{"formula": "ordered RuCl1.5Br1.5", "sg": "Pm", "case": "+1% biaxial strain in the (001) plane", "xc": "DFT-LDA", "remark": "doubtful", "N(E) within ~0.4 eV of EF [states/eV per atom]": 0.610}
{"formula": "ordered InAl0.5Ga0.5MgO4", "sg": "Pm", "case": "+3% uniaxial strain along [001]", "xc": "DFT-LDA", "remark": "doubtful", "harmonic average of the effective mass of holes over crystal directions [m₀]": 2.429}
{"formula": "B4 magnesium monoxide", "xc": "GW (G₀W₀@PBE)", "calculated Eg^dir [eV]": 5.610, "experiment": "MgO (rock-salt, Fm-3m): band gap = 7.8 eV (approximate)"}
{"formula": "ordered LiTa0.5Nb0.5O3", "sg": "R-3", "xc": "DFT-LDA", "calculated Eg^dir [eV]": 2.931}
{"formula": "scheelite-type KO4I", "xc": "r2SCAN meta-GGA", "average electron effective mass [m₀]": 0.74}
{"formula": "MgHf2O5", "sg": "Cmcm", "case": "+0.5% biaxial strain in the (010) plane", "xc": "SevenNet-0 (machine-learned potential)", "atomic volume [Å³ per atom]": 13.6}
{"formula": "scandium orthotantalate", "sg": "Pnc2", "case": "-1.6% uniaxial strain along [001]", "xc": "DFT (PBEsol)", "lattice parameter along the a axis [Å]": 5.127, "lattice parameter b [Å]": 4.814, "unit cell dimension c [Å]": 5.575, "calculated density [g/cm3]": 6.998, "mean NN distance [Å]": 1.949, "d_min(O–first shell) [Å]": 1.915}
{"formula": "ordered HgS0.5Se0.5", "sg": "P-4m2", "case": "+0.5% biaxial strain in the (001) plane", "xc": "Stillinger-Weber (force field)", "energy relative to the unstrained structure [meV per atom]": 0.298, "average in-plane normal stress (+ tensile, − compressive) [GPa]": 0.353}
{"formula": "germanium(II) sulfide", "case": "ultrathin sheet, +1.5% uniaxial strain along a shortest lattice vector, other dimensions held", "xc": "DFT (PBE)", "remark": "without LO-TO splitting", "highest phonon wavenumber at q = 0 (without LO–TO splitting) [cm^-1]": 334}
{"formula": "Sr2ScBiO6", "sg": "C2/c", "xc": "DFT (PBEsol)", "formation energy from the elements [eV atom⁻¹]": -2.52}
{"formula": "gallium monoselenide", "case": "ultrathin sheet, +1.6% uniaxial strain along a shortest lattice vector, other dimensions held", "xc": "DFT (PBEsol)", "lowest q = 0 optical phonon frequency ν_opt (minus sign if imaginary) [cm^-1]": 53.16}
{"formula": "LaTi2AlO6", "sg": "Cm", "case": "on the lattice of LaTi2SbO6", "xc": "r2SCAN meta-GGA", "calculated band gap [eV]": 0.00}
{"formula": "ordered In0.75Ga0.25Se", "sg": "P3m1", "case": "+2% uniaxial strain along [1-100]", "xc": "PBE0@PBE", "calculated band gap [eV]": 1.45}
{"formula": "ScBa2NbO6", "sg": "P4/mmm", "xc": "DFT (PBE)", "atomic volume [Å³ per atom]": 14.3}
{"formula": "ZrO2", "sg": "P42/nmc", "case": "-1.6% uniaxial strain along [100]", "xc": "HSE06@PBE", "calculated Eg^dir [eV]": 6.164, "experiment": "ZrO2 (tetragonal, P42/nmc): smallest direct gap = 5.87 eV (film, nanostructure, 5 nm layers in Al2O3 nanolaminate, Al2O3 absorption subtracted, optical transmission and reflection)"}
{"formula": "ordered Ge1.5Si1.5N4", "sg": "C2", "case": "+4.5% biaxial strain in the (100) plane", "xc": "DFT (PBEsol)", "average electron effective mass [m₀]": 0.31}
{"formula": "ordered LaGa0.5Al0.5O3", "sg": "P4/mmm", "case": "at 5 GPa", "xc": "PET-MAD-S 1.6 (machine-learned potential)", "atomic volume [Å³ per atom]": 10.9}
{"formula": "TiAgAl2", "sg": "P4/mmm", "xc": "DFT (PBEsol)", "lattice parameter along the a axis [Å]": 4.072, "unit cell dimension c [Å]": 3.791, "calculated density [g/cm3]": 5.540, "mean NN distance [Å]": 2.782}
{"formula": "GeNBr", "case": "ultrathin sheet, on the lattice of TiNBr", "xc": "PET-OMat-S (machine-learned potential)", "lowest q = 0 optical phonon frequency ν_opt (minus sign if imaginary) [cm^-1]": 23.12}
{"formula": "ordered AlP0.5As0.5", "sg": "R3m", "case": "on the lattice of Ga2PAs", "xc": "DFT (PBE)", "shear modulus (VRH average) [GPa]": 43.20, "E_Hill [GPa]": 108.3, "elastic stiffness constant C11 [GPa]": 138.7, "elastic stiffness constant C12 [GPa]": 44.70, "elastic stiffness constant C13 [GPa]": 36.09}
{"formula": "H2CdO2", "sg": "P-3m1", "case": "-1.6% biaxial strain in the (0001) plane", "xc": "PBEsol+D3(BJ)", "calculated Eg^dir [eV]": 1.944}
{"formula": "β-NiMn", "xc": "PET-OMat-S (machine-learned potential)", "atomic volume [Å³ per atom]": 12.4, "experiment": "volume = 13.23 Å³/atom (diffraction)"}
{"formula": "cubic Sr2ZnMoO6", "case": "at 4.5 GPa", "xc": "DFT (PBE)", "atomic volume [Å³ per atom]": 12.5, "experiment": "Sr2ZnMoO6 (I4/m) at ambient pressure: volume = 12.46 Å³/atom (diffraction)"}
{"formula": "MgSnGe2N4", "sg": "Cm", "xc": "DFT (PBEsol)", "atomic volume [Å³ per atom]": 13.3}